Simulation summary

PBEsol predicts that ordered Ga0.5Al0.5N (space group P3m1) (+0.8% biaxial strain in the (0001) plane) has a lattice parameter along the a axis of 3.172 angstrom, a unit-cell parameter c of 10.14 angstrom, a theoretical density of 4.688 g/cm³, a mean distance to the closest neighbouring atom of 1.917 angstrom, a minimum first-shell coordination distance d_min of Al of 1.900 angstrom and a distance from aluminum to the furthest atom in its first coordination sphere of 1.918 angstrom.

LDA gives HgCl (space group Pm-3m) an electronic DOS in a window of about ±0.2 eV centered on the Fermi energy of 0.801 states/eV per atom and a Fermi-surface average of v_F of 4.227 10⁵ m/s.

PBE predicts that PbCdSe2 (space group P3m1) (remark: doubtful: it includes the strain energy of another functional's geometry) has a formation energy from the elements of -0.48 eV/atom.

PBEsol gives LiYCu4 (space group F-43m) an electronic DOS in a window of about ±0.2 eV centered on the Fermi energy of 0.614 states/eV per atom.

PBEsol gives ordered Zr0.5Ti0.5N (space group P4/mmm) (remark: doubtful) an elastic stiffness constant C33 of 598.4 GPa.

HSE06 gives ordered Zr0.75Ti0.25O2 (space group Amm2) a theoretical bandgap energy of 4.38 eV.

r2SCAN predicts that zinc-blende ZnS (space group F-43m) (remark: doubtful: it includes the strain energy of another functional's geometry) has an energy difference ΔE with respect to the P3m1 phase of -0.77 meV/atom.

r2SCAN gives zinc-blende BP a mean electronic dielectric constant ε_∞ of 8.742, a directionally averaged long-wavelength refractive index of 2.957 and a birefringence n_∥ − n_⊥ relative to the optic axis of 0.000. As measured, BP (F-43m) has an electronic permittivity of 7.8 (300 K) and a refractive index of 3.1 (zincblende, visible range).

PBEsol predicts that Cd4S2SeTe (space group Pm) (at 1.5 GPa) has a lattice parameter along the a axis of 6.954 angstrom, a b of 4.248 angstrom, a unit-cell parameter c of 7.342 angstrom, a theoretical density of 5.516 g/cm³, a mean distance to the closest neighbouring atom of 2.553 angstrom and a minimum first-shell coordination distance d_min of Te of 2.728 angstrom.

rev-vdW-DF2 gives Sn3S2Se (space group C2/m) (+2% uniaxial strain along [001], other dimensions held) a mean distance to the closest neighbouring atom of 2.646 angstrom, a minimum first-shell coordination distance d_min of Se of 2.739 angstrom and a distance from selenium to the furthest atom in its first coordination sphere of 3.048 angstrom.

LAK gives Ni4FeRu3 (space group R-3m) a magnetic moment per atom of 1.08 μB/atom.

MACE-MPA-0 (machine-learned potential) gives PdIn2Zn (space group Pmm2) a formation energy from the elements of -0.19 eV/atom.

PBE predicts that L12 ScAl3 (at 8 GPa) has a lattice parameter along the a axis of 4.000 angstrom, a theoretical density of 3.266 g/cm³, a mean distance to the closest neighbouring atom of 2.829 angstrom, a minimum first-shell coordination distance d_min of Al of 2.829 angstrom, a distance from aluminum to the furthest atom in its first coordination sphere of 2.829 angstrom and a volumetric strain of -7.537 %. In experiments on ScAl3 (L12, Pm-3m) at ambient pressure, a = 4.106 Å. In experiments on ScAl3 (Pm-3m) at ambient pressure, the density is 3.032 g/cm³ (X-ray density).

PET-OMat-S (machine-learned potential) gives Na6Cr2O8BrCl (space group P4mm) an elastic stiffness constant C44 of 13.35 GPa, a Poisson's ratio from the Hill-averaged bulk and shear moduli of 0.264, a polycrystalline longitudinal sound velocity of 4.543 km/s, an aggregate shear-wave velocity V_S of 2.574 km/s and a θ_D from the mean sound velocity of 332.2 K.

PET-OMat-S (machine-learned potential) gives VTi2ZrN4 (space group P2/m) (+2% biaxial strain in the (010) plane) a strain energy of 11.25 meV/atom and an average in-plane stress (tensile positive) of 8.756 GPa.

PBEsol gives Ta2O5 (space group Pmmn) (+3% uniaxial strain along [001]) a hole effective mass (harmonic mean over directions) of 2.341 m₀, a strain energy of 11.16 meV/atom and a stress along the uniaxial loading direction (positive for tension) of 7.700 GPa.

r2SCAN predicts that ordered Ge1.5Si1.5N4 (space group P-6) (remark: doubtful: it includes the strain energy of another functional's geometry) has a formation energy from the elements of -0.71 eV/atom.

r2SCAN gives TaNb2C3 (space group P-6m2) a bulk modulus of 287 GPa.

PET-MAD-S 1.6 (machine-learned potential) gives CdTiPAs (space group R3m) (-2% biaxial strain in the (0001) plane) (remark: without LO-TO splitting) a highest optical phonon frequency at Γ of 428 cm-1.

PBE predicts that Fe3Si (space group Pm-3n) has a volume per atom of 11.4 A^3/atom. Experimentally, Fe3Si (Fm-3m) has a volume of 11.24 Å³/atom (diffraction).

PBE gives Co4HfZrSi4 (space group Cmmm) (at 10 GPa) a distance from zirconium to the furthest atom in its first coordination sphere of 3.009 angstrom and a volumetric strain of -4.659 %.

PET-OMAD-S (machine-learned potential) gives ordered Hf0.5Zr0.5O2 (space group Pmmn) (-1.5% biaxial strain in the (001) plane) a strain energy of 8.759 meV/atom and an average in-plane stress (tensile positive) of -8.753 GPa.

PBE predicts that α-quartz GeO2 (space group P3121) has a formation energy from the elements of -1.43 eV/atom. When it is measured, the formation enthalpy is -132.6 kcal/mol (hexagonal).

HSEsol predicts that ScAlO3 (space group C2/c) (at 12 GPa) has a theoretical smallest valence-to-conduction band gap at the same k-point of 5.878 eV.